DFT results

RbMnI3 (Imma, no. 74) by r2SCAN -> maximum local magnetic moment 4.51 μB, μ_0M_s 0.00 T, ferromagnetic stabilization energy relative to the lowest competing magnetic order -43 meV per magnetic atom
Co7Pt (Fmm2) by r2SCAN -> maximum local magnetic moment 1.99 μB, μ_0M_s 1.69 T, magnitude of the spin polarization at the Fermi level 66 %, ferromagnetic stabilization energy relative to the lowest competing magnetic order 130.2 meV per magnetic atom
La2AuN (P63/mmc, no. 194) by r2SCAN -> maximum local magnetic moment 0.09 μB, μ_0M_s 0.09 T, magnitude of the spin polarization at the Fermi level 13 %, ferromagnetic stabilization energy relative to the lowest competing magnetic order 2 meV per magnetic atom
Sr2MnO3Cl (P4/nmm, no. 129) by r2SCAN+U (remark: the magnetic order is undecided) -> maximum local magnetic moment 3.36 μB, μ_0M_s 0.42 T, magnitude of the spin polarization at the Fermi level 100 %, ferromagnetic stabilization energy relative to the lowest competing magnetic order 0.0 meV per magnetic atom
LaAlMo2O6 (C2/m, no. 12) by r2SCAN -> maximum local magnetic moment 1.01 μB, μ_0M_s 0.00 T, ferromagnetic stabilization energy relative to the lowest competing magnetic order -234 meV per magnetic atom
SrYMn2O6 (P21/m, no. 11) by r2SCAN -> maximum local magnetic moment 2.99 μB, μ_0M_s 0.74 T, magnitude of the spin polarization at the Fermi level 100 %, ferromagnetic stabilization energy relative to the lowest competing magnetic order 17.4 meV per magnetic atom
OsO2F (P21/c, no. 14) by r2SCAN+rVV10 -> maximum local magnetic moment 0.82 μB, μ_0M_s 0.00 T, ferromagnetic stabilization energy relative to the lowest competing magnetic order -127 meV per magnetic atom
NaPb2FeO6 (Pm, no. 6) by r2SCAN+U -> maximum local magnetic moment 3.98 μB, μ_0M_s 0.00 T, ferromagnetic stabilization energy relative to the lowest competing magnetic order -70 meV per magnetic atom
Mn4PBr5 (C2/m) by r2SCAN+U+rVV10 -> maximum local magnetic moment 4.42 μB, μ_0M_s 0.00 T, ferromagnetic stabilization energy relative to the lowest competing magnetic order -63 meV per magnetic atom
MnU2O2Se3 (I4/mmm) by r2SCAN -> maximum local magnetic moment 4.19 μB, μ_0M_s 0.68 T, magnitude of the spin polarization at the Fermi level 100 %, ferromagnetic stabilization energy relative to the lowest competing magnetic order 9 meV per magnetic atom
Sr2Mn2O5 (Pbam, no. 55) by r2SCAN+U -> maximum local magnetic moment 3.19 μB, μ_0M_s 0.00 T, ferromagnetic stabilization energy relative to the lowest competing magnetic order -44 meV per magnetic atom; vs measured: ordered moment = 3.44 μB (for Mn, at 20 K, by neutron diffraction, on a powder)
U2RuSb4 (P-4m2, no. 115) by r2SCAN+rVV10 -> maximum local magnetic moment 2.24 μB, μ_0M_s 0.00 T, magnitude of the spin polarization at the Fermi level 0.0 %, ferromagnetic stabilization energy relative to the lowest competing magnetic order -27 meV per magnetic atom
NaNiF4 (P21/c, no. 14) by r2SCAN+U (remark: the magnetic order is undecided) -> maximum local magnetic moment 0.97 μB, μ_0M_s 0.16 T, ferromagnetic stabilization energy relative to the lowest competing magnetic order 0.0 meV per magnetic atom
MgMnPb (P4/nmm, no. 129) by r2SCAN -> maximum local magnetic moment 4.03 μB, μ_0M_s 0.00 T, magnitude of the spin polarization at the Fermi level 0.0 %, ferromagnetic stabilization energy relative to the lowest competing magnetic order -12 meV per magnetic atom
Na2WCl6 (P-31c, no. 163) by r2SCAN+rVV10 (remark: the magnetic order is undecided) -> maximum local magnetic moment 1.20 μB, μ_0M_s 0.11 T, ferromagnetic stabilization energy relative to the lowest competing magnetic order 1 meV per magnetic atom
Np3Te4 (I-43d, no. 220) by r2SCAN+rVV10 -> maximum local magnetic moment 4.01 μB, μ_0M_s 0.72 T, magnitude of the spin polarization at the Fermi level 99 %, ferromagnetic stabilization energy relative to the lowest competing magnetic order 31 meV per magnetic atom